In the lab, VRh (P4/mmm) shows a volume of 13.58 Å³/atom (diffraction).
Q: What does r2SCAN give for VRh in Pmma?
A: The average volume per atom is 13.4 A^3/atom.

Q: What does r2SCAN give for Cu2In2S3Te in C2 (+1.2% shear strain between [100] and [010])?
A: The lowest Γ-point phonon frequency excluding acoustic modes (imaginary reported as negative) is 65.21 cm-1.

Experimentally, unstrained HfSiO4 (I41/amd) has a volume of 10.73 Å³/atom (diffraction).
Q: What does r2SCAN give for hafnium silicate in I4$_1$/amd (+1.5% uniaxial strain along [001])?
A: The average volume per atom is 10.8 A^3/atom.

Task: estimate the PET-OMAD-S (machine-learned potential) result for AlB$_3$N$_4$ in P$\bar{4}$3m (+1.5% uniaxial strain along [111]).
Answer: elastic strain energy 2.945 meV atom⁻¹ and tension-positive uniaxial stress 9.029 GPa

Task: estimate the HISS result for Rh2CuAl in Fm-3m.
Answer: computed E$_g$ 0.00 eV

Task: estimate the PBEsol result for TiRh$_3$ in Pm$\bar{3}$m (+3% uniaxial strain along [111], other dimensions held) (remark: without LO-TO splitting).
Answer: highest Γ-point phonon frequency 225 cm-1

Task: estimate the r2SCAN+SOC result for W$_4$RhAl$_5$ in P4/m.
Answer: average DOS within approximately ±0.2 eV of the Fermi level 0.569 states/eV per atom

Task: estimate the HSE03 result for Mo$_2$Si in P$\bar{3}$m1.
Answer: average volume per atom 14.4 A^3/atom

Task: estimate the r2SCAN result for MoZnSb in I4mm.
Answer: density ρ 9.184 g/cm^3, mean nearest-neighbor separation 2.799 Å, lattice parameter a 3.416 Å, length of lattice vector c 8.776 Å and average Zn-site bond length (10 nearest neighbors) 2.848 Å

Q: What does SCAN+rVV10 give for K$_2$BaTa$_2$O$_7$ in I4/mmm?
A: The average volume per atom is 14.5 A^3/atom.

Task: estimate the r2SCAN result for Y$_4$CS$_2$ in Cmmm.
Answer: average volume per atom 22.7 A^3/atom

Q: What does PBEsol give for ZrTiClF5 in I4mm (remark: not the ground state)?
A: The net magnetization is 0.25 Bohr magnetons per atom.

Task: estimate the HSE06 result for ScNiRhSi$_2$ in I$\bar{4}$m2.
Answer: computed E$_g$ 0.00 eV

Q: What does HISS give for Fe$_5$Ni in P4/mmm (+1.5% uniaxial strain along [001]) (remark: not the ground state; doubtful: the cells may be in different spin or electronic states, so their differences needn't come from the stated change)?
A: The net magnetization is 2.68 Bohr magnetons per atom.

Task: estimate the r2SCAN result for MgBe$_3$Se$_3$Te in Pmm2.
Answer: lowest Γ-point phonon frequency excluding acoustic modes (imaginary reported as negative) 73.77 cm-1

Task: estimate the r2SCAN result for Hf$_2$TiSi$_6$ in C222.
Answer: density ρ 6.880 g/cm^3, mean nearest-neighbor separation 2.613 Å, lattice parameter a 4.842 Å, unit-cell parameter b 8.475 Å, length of lattice vector c 6.744 Å and average Ti-site bond length (10 nearest neighbors) 2.734 Å

Task: estimate the r2SCAN result for ordered CsCuClI$_{0.5}$Br$_{0.5}$ in Amm2 (+4.5% uniaxial strain along [001]).
Answer: average volume per atom 32.5 A^3/atom

Q: What does vdW-DF3-opt2 give for ordered LaAl$_{0.5}$Ga$_{0.5}$O$_3$ in R$\bar{3}$ (remark: doubtful)?
A: The hole conductivity effective mass (directional harmonic mean) is 1.653 mₑ.

Q: What does PET-OMat-S (machine-learned potential) give for Mg$_4$N$_2$Se in Cmcm?
A: The enthalpy of formation is -0.81 eV per atom.

Q: What does MS-B86bl give for Mg$_4$Ag$_3$Ga in P4/mmm (remark: doubtful: it includes the strain energy of another functional's geometry)?
A: The enthalpy of formation is -0.26 eV per atom.

In experiments on CdGeP2 (I-42d), the volume is 22.15 Å³/atom (diffraction).
Task: estimate the LDA result for chalcopyrite cadmium germanium phosphide in I$\bar{4}$2d.
Answer: average volume per atom 21.5 A^3/atom

Q: What does PET-OMAD-S (machine-learned potential) give for MgY$_3$GaSi in I4/mmm?
A: The modulus of rigidity (Hill average) is 20.50 GPa, the VRH Young's modulus is 54.88 GPa, the highest Γ-point phonon frequency of the simulation cell is 259.1 cm-1, the mixing energy relative to MgY$_3$Ga$_2$ and MgY$_3$Si$_2$ in the P4/mmm structure is -13.67 meV atom⁻¹, the Poisson's ratio (Voigt–Reuss–Hill average) is 0.339 and the longitudinal sound velocity v$_l$ (polycrystalline) is 4.234 km/s.

Task: estimate the SevenNet-0 (machine-learned potential) result for CaCdAsH in P6$_3$mc.
Answer: lowest Γ-point phonon frequency excluding acoustic modes (imaginary reported as negative) 49.02 cm-1

Task: estimate the r2SCAN result for ordered Mg$_{0.5}$Cd$_{0.25}$Zn$_{0.25}$Te$_{0.75}$Se$_{0.25}$ in Pmm2.
Answer: average volume per atom 30.9 A^3/atom